Computed values

HSEsol run on RhGe in Pnma finished: volume per atom = 14.5 Å3/atom [measured: volume 15.01 Å³/atom (diffraction)]
vdW-DF-cx run on trigonal CsNO3 (caesium nitrate) in P3_1 finished: computed energy band gap = 3.40 eV
r²SCAN run on C15 HfMo2 finished: formation enthalpy = -0.17 eV atom⁻¹ [measured: formation enthalpy -19.2 kJ/mol (powder, high-temperature direct synthesis calorimetry)]
HSE06 run on ZrSeS in P3m1 finished: formation enthalpy = -1.65 eV atom⁻¹
RPBE run on RuIn3 in P42/mnm finished: cell parameter a = 7.150 Å, unit-cell edge length c = 7.438 Å [measured: a = 7.003, c = 7.247 Å (diffraction)]
vdW-DF2 run on cubic Nb (columbium) in Im-3m finished: C33 = 216 GPa, C44 = 12.8 GPa, C66 = 12.8 GPa [measured: C44 28 GPa (bcc, single crystal, ultrasonic)]
HSE06+D3 run on P-phase NaNbO3 in Pbcm finished: computed E_g^dir = 3.95 eV [measured: smallest direct gap 4.45 eV (295 K, spectroscopic ellipsometry)]
HSE06+D3 run on chalcopyrite zinc silicon diphosphide finished: polycrystalline shear modulus G = 59.4 GPa, isotropic Young's modulus = 149 GPa, isotropic transverse contraction ratio = 0.253, C11 = 156 GPa, C12 = 69.7 GPa, C13 = 75.5 GPa
r²SCAN run on 3C-SiC in F-43m, on the r2SCAN+D4 structure finished: electronic dielectric constant = 6.50 [measured: electronic permittivity 6.52]
vdW-DF3-opt2 run on Li(H2SeO3)(HSeO3) in Pc finished: cell parameter a = 5.432 Å, lattice parameter b = 7.846 Å, unit-cell edge length c = 7.058 Å, beta = 122.21 °
PBEsol-1/2 run on monoclinic Mn3S12Sb4Sm2 in C2/m, using the r²SCAN-relaxed structure (remark: 4f levels left out) finished: computed E_g^dir = 1.97 eV [measured: optical gap 1.5 eV]
HSE06 run on orthorhombic LiMgO4V in Cmcm finished: electronic dielectric constant = 3.26